Computed values

LaCoNiP2 (I-4m2, No. 119), +2% equibiaxial strain in (001), other strain components zero | PET-OMat-S (machine-learned potential) (remark: without LO-TO splitting) | highest optical phonon frequency at Γ: 309 1/cm
VRuPtPd (Pmmm, No. 47) | r2SCAN (remark: without LO-TO splitting) | highest optical phonon frequency at Γ: 227 1/cm
AgIn2NiBiSb (C2), at 4 GPa | r2SCAN (remark: without LO-TO splitting) | highest optical phonon frequency at Γ: 173 1/cm
PtRhB2 (I-4m2), at 1.5 GPa | r2SCAN (remark: without LO-TO splitting) | highest optical phonon frequency at Γ: 815 1/cm
Ca2Ge4AsP3 (Pm, No. 6), [010]–[001] shear strain: +2.25% | rVV10 (remark: without LO-TO splitting) | highest optical phonon frequency at Γ: 294 1/cm
Na2LiAg3C6 (R32), +2.25% uniaxial strain along [11-20], other dimensions held | r2SCAN (remark: without LO-TO splitting) | highest optical phonon frequency at Γ: 2010 1/cm
InTeS (Cmcm) | HISS (remark: without LO-TO splitting) | highest optical phonon frequency at Γ: 259 1/cm
Ca3Hg2P4 (C2/m, No. 12), fixed Ca3Zn2P4 cell | SevenNet-0 (machine-learned potential) (remark: without LO-TO splitting) | highest optical phonon frequency at Γ: 398 1/cm
Fe2SiGe (P4/mmm, No. 123) | PBEsol (remark: without LO-TO splitting) | highest optical phonon frequency at Γ: 349 1/cm
Ag2In (Fd-3m) | HSE06 (remark: without LO-TO splitting) | highest optical phonon frequency at Γ: 227 1/cm
LiCd2GaO4 (I-42m, No. 121), fixed LiZn2GaO4 cell | HSE06 (remark: without LO-TO splitting) | highest optical phonon frequency at Γ: 726 1/cm
γ-InSe (R3m), at 2 GPa | r2SCAN+D3(BJ) (remark: without LO-TO splitting) | highest optical phonon frequency at Γ: 238 1/cm [expt.: InSe (gamma (layered), R3m) at ambient pressure: highest zone-centre phonon = 227 cm⁻¹ (Raman)]
Hf2TiS3Se3 (R3, No. 146) | rVV10 (remark: without LO-TO splitting) | highest optical phonon frequency at Γ: 303 1/cm
Cs3Au2Br (Immm, No. 71) | LDA (remark: without LO-TO splitting) | highest optical phonon frequency at Γ: 104 1/cm
Heusler ZrCu2In, at 6 gigapascals | PBEsol (remark: without LO-TO splitting) | highest optical phonon frequency at Γ: 210 1/cm
BaCo2F6 (P-31m), +2.4% uniaxial strain along [11-20], other dimensions held | r2SCAN (remark: without LO-TO splitting) | highest optical phonon frequency at Γ: 437 1/cm